First-principles data

Calculations on MgS2 in R-3m (+1.5% shear strain between [0001] and [1-100]) with DFT-PBEsol yield a mean nearest-neighbor separation of 2.250 Å, a shortest Mg–neighbor distance in the first coordination shell of 2.574 Å and a largest Mg–ligand distance in the first coordination shell of 2.588 Å.

Calculations on BaCa$_{3}$Al$_{2}$Nb$_{2}$O$_{12}$ in I4mm, no. 107 with SevenNet-l3i5 (machine-learned potential) (remark: without LO-TO splitting) yield an ω$_{max}$(Γ) of 929 cm-1.

Calculations on A15 Nb3Sn in Pm-3n with DFT-PBEsol yield a density of states N(E) averaged over approximately E$_{F}$ ± 0.2 eV of 1.444 states/eV per atom.

Calculations on WTi2VSi4 in Pmm2 with DFT-PBE yield a largest Si–ligand distance in the first coordination shell of 3.123 Å.

Calculations on Ga$_{5}$AlP$_{3}$As$_{3}$ in Pm, no. 6 (under biaxial strain of +3.6% in the (010) plane) with GFN1-xTB (tight binding) yield an energy relative to the unstrained structure of 22.65 meV/atom and an average in-plane stress (tensile positive) of 4.223 GPa.

With DFT-PBEsol, we obtain for Ir$_{2}$Se$_{3}$ in Pbcn, no. 60 (under biaxial strain of -1.5% in the (001) plane) an a of 8.750 Å, a b-axis lattice constant of 6.224 Å, a length of lattice vector c of 6.532 Å, a volumetric mass density of 11.60 g/cm3, a mean nearest-neighbor separation of 2.436 Å and a shortest Ir–neighbor distance in the first coordination shell of 2.430 Å.

With GW (G0W0@PBE), we obtain for GaAl$_{3}$N$_{4}$ in P$\bar{4}$3m, no. 215 (under biaxial strain of -3% in the (001) plane) a calculated smallest direct gap of 4.655 eV. Experimentally, Al0.75Ga0.25N (alloy, wurtzite, P63mc) has a band gap of 5.25 eV (film, 300 K, deep-UV photoluminescence).

With MACE-MPA-0 (machine-learned potential), we obtain for TaNbS$_{5}$ in P2/m, no. 10 a minimum optical phonon frequency ω$_{min}$ at the Γ point (imaginary modes negative) of -28.62 cm-1.

With DFT-HSE06, we obtain for BaSrTi2O6 in Fm-3m a calculated band gap of 3.3 eV. In experiments on Ba0.5Sr0.5TiO3 (alloy, Pm-3m), the optical gap is 3.2 eV (film, spin-coated at 8000 rpm on Si(100), annealed 850 C, reflectance Tauc plot).

Calculations on FeCo2Ni in Pmm2 with RPBE yield a magnetization M of 1.7 Bohr magnetons per atom.

Calculations on Ag3CuIn8 in C222 with r2SCAN+D3(BJ) (remark: doubtful: it includes the strain energy of another functional's geometry) yield a ΔE$_{f}$ of 0.0 eV atom⁻¹.

With LDA (VWN), we obtain for tetragonal PbTiO$_{3}$ (ε_[110] = +1.6%, uniaxial) a calculated band gap of 1.6 eV.

Calculations on Ga$_{2}$PSb in P$\bar{4}$m2, no. 115 (under biaxial strain of +1.5% in the (001) plane) with PET-MAD-S 1.6 (machine-learned potential) yield a minimum optical phonon frequency ω$_{min}$ at the Γ point (imaginary modes negative) of 80.04 cm-1.

With PET-OMat-S (machine-learned potential), we obtain for LiTaO3 in R-3c (at 4 GPa) a mean atomic volume of 11 Å3/atom. Experimentally, LiTaO3 (R3c) at ambient pressure has a volume of 10.56 Å³/atom (diffraction).

With HSE06@PBE, we obtain for CdZn$_{3}$O$_{4}$ in P3m1, no. 156 a calculated band gap of 1.7 eV. Measurements on CdZn3O4 (alloy, P63mc) find a band gap of 2.46 eV (film, near-band-edge luminescence).

With DFT-PBEsol, we obtain for Cd4SiS6 in Cc (+1.5% shear strain between [010] and [001]) a mean nearest-neighbor separation of 2.339 Å, a shortest Si–neighbor distance in the first coordination shell of 2.113 Å and a largest Si–ligand distance in the first coordination shell of 2.142 Å.

With MACE-MPA-0 (machine-learned potential), we obtain for AgMnAsS3 in Cc (remark: not the ground state) a bulk elastic modulus of 36 GPa.

With GLLB-SC, we obtain for 8H-ZnS (under biaxial strain of +1% in the (0001) plane) an electron effective mass of 0.20 m0. In experiments on unstrained ZnS (phase not stated), the electron mass is 0.28 m_e (300 K).

With HSE06@PBE, we obtain for AlAs a calculated band gap of 2.1 eV. Experiment gives it a band gap of 2.16 eV.

With MACE-MPA-0 (machine-learned potential), we obtain for Sn3S2Se in P-3m1 (+3.6% shear strain between [0001] and [1-100]) an energy relative to the unstrained structure of 3.571 meV/atom and a shear stress τ of 1.232 GPa.

Calculations on Al$_{3}$AsSb$_{2}$ in P$\bar{4}$m2, no. 115 (ε_[001] = +1.5%, uniaxial) with HSE06@PBE yield a calculated band gap of 1.4 eV.

With PET-OMat-S (machine-learned potential), we obtain for Fe$_{2}$WMoO$_{8}$ in P2, no. 3 a shear modulus (VRH average) of 46.01 GPa, a Hill Young's modulus E$_{H}$ of 123.5 GPa, a Poisson's ratio from the Hill-averaged bulk and shear moduli of 0.342, a longitudinal wave speed c$_{L}$ in a polycrystal of 5.586 km s⁻¹, a transverse elastic wave velocity in the polycrystal of 2.736 km s⁻¹ and a Θ$_{D}$ (elastic) of 403.1 K.

With AM05, we obtain for Zr$_{3}$CN$_{2}$ in P$\bar{3}$m1, no. 164 (ε_[1$\bar{1}$00] = +1.5%, uniaxial) a calculated band gap of 0.0 eV.

Calculations on K2AuInBr6 in Fm-3m with PET-OMAD-S (machine-learned potential) yield a minimum optical phonon frequency ω$_{min}$ at the Γ point (imaginary modes negative) of -35.99 cm-1.

With DFT-PBE, we obtain for Ni9Sn2Sb in I4/mmm (+3% uniaxial strain along [100]) a mean atomic volume of 13 Å3/atom.

With PBEsol+D3(BJ), we obtain for HgCdSe$_{2}$ in P3m1, no. 156 (P = 4 GPa) a mean atomic volume of 26 Å3/atom.

Calculations on GaB$_{3}$N$_{2}$As$_{2}$ in Imm2, no. 44 with DFT (LDA) yield a ΔE$_{f}$ of 0.1 eV atom⁻¹.

With DFT-PBEsol, we obtain for pyrite-type CdS$_{2}$ a minimum optical phonon frequency ω$_{min}$ at the Γ point (imaginary modes negative) of 52.01 cm-1, an average electronic part of the relative permittivity of 8.044, a directionally averaged long-wavelength refractive index of 2.836 and a double refraction (n$_{e}$ − n$_{o}$) of 0.000.

With DFT-PBEsol, we obtain for Pb4Se3Te in C2/m an a of 14.52 Å, a b-axis lattice constant of 4.376 Å, a length of lattice vector c of 7.570 Å, a volumetric mass density of 8.368 g/cm3, a mean nearest-neighbor separation of 3.075 Å and a β (conventional cell) of 99.95 degrees.

Calculations on ZrHf$_{2}$Nb in Pmm2, no. 25 with PET-OMAD-S (machine-learned potential) yield a mean atomic volume of 21 Å3/atom.

Calculations on LiAuF6 in R-3 (-0.8% biaxial strain in the (0001) plane) with SevenNet-0 (machine-learned potential) yield a mean atomic volume of 13 Å3/atom.

With DFT-PBEsol, we obtain for KBaZrNbO$_{6}$ in F$\bar{4}$3m, no. 216 (under biaxial strain of +1.6% in the (001) plane) (remark: doubtful) a hole eff. mass (directional harmonic avg.) of 1.413 m0.